Simulation summary

1. FePdNi2 intermetallic in R3m, no. 160, -3% [0001] uniaxial strain: r²SCAN unit-cell parameter a 2.631 Å, unit-cell parameter c 24.18 Å, mass per unit volume 9.612 g/cm³, mean nearest-neighbour (NN) spacing 2.480 Å, smallest first-neighbour distance of palladium 2.606 Å, d_max from Pd to its first coordination shell 2.631 Å
2. Ag6SnSb (silver tin antimonide) in Pmm2, no. 25: PBEsol unit-cell parameter a 4.749 Å, b lattice parameter 5.958 Å, unit-cell parameter c 5.200 Å, mass per unit volume 10.02 g/cm³, mean nearest-neighbour (NN) spacing 2.917 Å, smallest first-neighbour distance of silver 2.903 Å
3. VS2 (vanadium sulfide) in P-3m1, no. 164: vdW-DF-C09 (remark: without LO-TO splitting) highest-frequency Γ mode without LO–TO splitting 441 cm^-1 [experimental value: highest zone-centre phonon 390 cm⁻¹ (powder, 5 K, far-infrared absorption in a CsI pellet)]
4. SnO (tin oxide), 2D slab, +4.8% uniaxial strain along the shortest lattice vector: PET-OMAD-S (machine-learned potential) wavenumber of the lowest-lying optical phonon at the Brillouin zone centre (negative if imaginary) 106.7 cm^-1